Calculated properties

PBE gives β-lutetium pyrosilicate (constrained to the Sc2Si2O7 lattice) (remark: without LO-TO splitting) a highest optical phonon frequency at Γ of 1138 cm⁻¹.

GFN1-xTB (tight binding) predicts that zinc-blende SiGe (F-43m) (at 4 GPa) (remark: without LO-TO splitting) has a highest optical phonon frequency at Γ of 362 cm⁻¹. Experimentally, Si0.5Ge0.5 (diamond-type random alloy, Fd-3m) has a highest zone-centre phonon of 490 cm⁻¹ (film, 300 K, Raman scattering).

PBE+D3(BJ) gives trigonal InGa3Se4 (P3m1) (remark: without LO-TO splitting) a highest optical phonon frequency at Γ of 297 cm⁻¹.

SevenNet-l3i5 (machine-learned potential) predicts that V2MnRu (P4/mmm) (remark: without LO-TO splitting) has a highest optical phonon frequency at Γ of 308 cm⁻¹.

PBE+D3(BJ) gives ε-InSe (P-6m2) (remark: without LO-TO splitting) a highest optical phonon frequency at Γ of 225 cm⁻¹. In the lab, it shows a highest zone-centre phonon of 226 cm⁻¹ (Raman scattering).

PET-OMAD-S (machine-learned potential) gives HgZnGa4S8 (C2) (remark: without LO-TO splitting) a highest optical phonon frequency at Γ of 353 cm⁻¹.

PBEsol predicts that trigonal SrZn2P2 (P-3m1) (sheared by +3% between the [11-20] and [0001] axes) (remark: without LO-TO splitting) has a highest optical phonon frequency at Γ of 298 cm⁻¹. When SrZn2P2 (P-3m1) is measured, the highest zone-centre phonon is 313 cm⁻¹ (film, Raman).

PET-OMat-S (machine-learned potential) predicts that tetragonal IrNi2AgAl4 (P4/mmm) (remark: without LO-TO splitting) has a highest optical phonon frequency at Γ of 341 cm⁻¹.

PET-MAD-S 1.6 (machine-learned potential) gives orthorhombic hafnium silicate (Cmmm) (remark: without LO-TO splitting) a highest optical phonon frequency at Γ of 877 cm⁻¹. Experiment gives HfSiO4 (I41/amd) a highest zone-centre phonon of 1022 cm⁻¹ (powder, Raman spectroscopy).

PBE gives KTlI2 (P4/mmm) (remark: without LO-TO splitting) a highest optical phonon frequency at Γ of 93 cm⁻¹.

GFN1-xTB (tight binding) predicts that fluorite-type CoSi2 (Fm-3m) (+0.8% biaxial strain in the (001) plane) (remark: without LO-TO splitting) has a highest optical phonon frequency at Γ of 333 cm⁻¹.

PET-OMat-S (machine-learned potential) gives rhombohedral bismuth chromite (R32) (uniaxial strain ε = -2% along [0001]) (remark: without LO-TO splitting) a highest optical phonon frequency at Γ of 590 cm⁻¹.